According to RPBE, Nb2MgO6 [P42/mnm] (remark: doubtful: it includes the strain energy of another functional's geometry) has a formation energy of -2.57 eV atom⁻¹. In experiments on Nb2MgO6 (Pbcn), the formation enthalpy is -2576 kJ/mol (powder, DSC heat of reaction of MgO with Nb2O5).
At the PET-MAD-S 1.6 (machine-learned potential) level, SiC [Cm] shows a formation energy of 0.63 eV atom⁻¹. When SiC (phase not stated) is measured, the formation enthalpy is -65.3 kJ/mol (298 K).
According to PBE, ordered Mo0.5W0.5 [P4/mmm] has a formation energy of 0.36 eV atom⁻¹.
At the r2SCAN level, Ga7P2As5 [R3m] shows a formation energy of -0.47 eV atom⁻¹.